Calculated properties

With DFT-PBEsol, we obtain for tetragonal KAuRe<sub>2</sub>O<sub>8</sub> (potassium gold rhenium oxide) (I-4) a formation energy of -1.4 eV/atom.

Calculations on trigonal Pd-Ag-Cu-In compound Pd<sub>3</sub>AgCuIn (P3m1) with DFT-PBE yield a density of states within about 0.2 eV of the Fermi level of 0.359 states/eV per atom.

With PET-OMat-S (machine-learned potential), we obtain for trigonal BaSrIn<sub>4</sub>As<sub>4</sub> (barium strontium indium arsenide) (P-3m1) a shear modulus (Hill average) of 27.16 GPa, a Young's modulus (Hill average) of 66.65 GPa, an elastic constant C11 of 74.96 GPa, an elastic constant C12 of 22.30 GPa, an elastic constant C13 of 23.65 GPa and an elastic constant C33 of 76.90 GPa.

With r2SCAN+D3(BJ), we obtain for rhombohedral InSe (indium selenide) (R3m) a volume of 30 Å³/atom.

With PET-OMat-S (machine-learned potential), we obtain for Co2CuAl2 (R3m) (remark: without LO-TO splitting) a highest zone-center phonon frequency of 356 cm-1.

Experimentally, Ni (Fm-3m) has a volume of 10.94 Å³/atom (diffraction). With DFT (LDA), we obtain for cubic Ni (Im-3m) a volume of 10 Å³/atom.

In the lab, GaAl2N3 (alloy, P63mc) shows a band gap of 4.87 eV (film, optical transmittance and reflectance). Calculations on orthorhombic GaAl<sub>2</sub>N<sub>3</sub> (gallium aluminum nitride) (C222) (+2% isotropic strain within the (100) plane) with DFT-r2SCAN yield a theoretical band gap of 3.6 eV.

Calculations on tetragonal GaAl<sub>6</sub>BSb<sub>8</sub> (P-42m) with PET-OMAD-S (machine-learned potential) yield a volume of 27 Å³/atom.

Calculations on trigonal Zn<sub>6</sub>S<sub>3</sub>SeTe<sub>2</sub> (P3m1) with Stillinger-Weber (force field) yield an elastic constant C44 of 26.91 GPa.

Calculations on monoclinic Ba<sub>5</sub>V<sub>2</sub>SbO<sub>10</sub> (Cm) with DFT-r2SCAN yield a theoretical gap between filled and empty bands at the mesh's k-points, which can be wider than the band gap (0 if under 0.1 eV) of 0.39 eV.

With DFT (LDA), we obtain for a nanosheet of NiO (nickel oxide) (lattice fixed to that of SnO) a density of states within about 0.4 eV of the Fermi level of 1.202 states/eV per atom and a largest spin moment on one atom of 0.001 μB.

Experimentally, unstrained CoCl2 (CdCl2 type, R-3m) has a = 3.553, c = 17.41 Å (298 K). Experimentally, unstrained CoCl2 (hexagonal, R-3m) has a density of 3.36 g/cm³ (298 K). Calculations on CdCl2-type CoCl<sub>2</sub> (R-3m) (-1.6% strain applied along the [11-20] axis) with rVV10 yield a lattice constant c of 17.11 Å, a density of 3.475 g/cm³, a mean distance to the nearest neighbour of 2.443 Å, a shortest distance from Cl to its first shell of neighbours of 2.443 Å, a longest distance from Cl to its first shell of neighbours of 2.466 Å and a mean transverse strain of 0.498 %.

Calculations on tetragonal PbSi<sub>4</sub>Ge<sub>5</sub> (I-4m2) with r2SCAN+SOC (remark: doubtful) yield a density of states within about 0.2 eV of the Fermi level of 0.030 states/eV per atom.

With DFT-PBE, we obtain for orthorhombic Ti<sub>2</sub>TaVSi<sub>4</sub> (titanium tantalum vanadium silicide) (Pmm2) a volume of 15 Å³/atom.

With DFT-PBEsol, we obtain for tetragonal Be-Ta compound Be<sub>2</sub>Ta<sub>3</sub> (P4/mbm) a volume of 14 Å³/atom.

Calculations on trigonal Li-In compound Li<sub>5</sub>In<sub>4</sub> (P-3m1) (+2.4% strain applied along the [11-20] axis) with DFT-r2SCAN yield a volume of 19 Å³/atom.